Within PBEsol, Sr2ZnO2I2 (I4/mmm) (remark: doubtful: it includes the strain energy of another functional's geometry) is found to have a formation energy of -2.05 eV/atom. Within r²SCAN+rVV10, Ba2LaAu (P4mm) is found to have a formation energy of -0.35 eV/atom. Within PBEsol, MgPt3 (Cmmm) is found to have a formation energy of -0.53 eV/atom. In the lab, MgPt3 (Pm-3m) shows a formation enthalpy of -178 kJ/mol (at 298 K, by solution calorimetry). A sheet of MgGe2I6 (C2/m) (1 layer) was studied in MS0 (remark: doubtful: it includes the strain energy of another functional's geometry), where its formation energy equals -0.67 eV/atom. Within PET-OMat-S (machine-learned potential), La2CoSiGe (Cm) is found to have a formation energy of -0.66 eV/atom. Within r2SCAN, Sc3CoCu2 (P4/mmm) is found to have a formation energy of -0.31 eV/atom. PtPd8Zn2 (C2/m) was studied in r2SCAN, where its formation energy equals -0.27 eV/atom. Within PBEsol, La2Zn6Ge3 (P-62m) is found to have a formation energy of -0.48 eV/atom. Hf2TeS3Cl4 (Cm) was studied in MACE-MPA-0 (machine-learned potential) (remark: doubtful: it includes the strain energy of another functional's geometry), where its formation energy equals -1.36 eV/atom. Ir4Ru5 (I4/mmm) was studied in PBEsol, where its formation energy equals -0.01 eV/atom. Within MACE-MPA-0+D3(BJ) (machine-learned potential), Mg3Zn4CdS2Se2Te4 (P1) is found to have a formation energy of -0.73 eV/atom. A 2D form of ilmenite-type SnTiO3 (1 layer) was studied in rVV10, where its formation energy equals -2.47 eV/atom.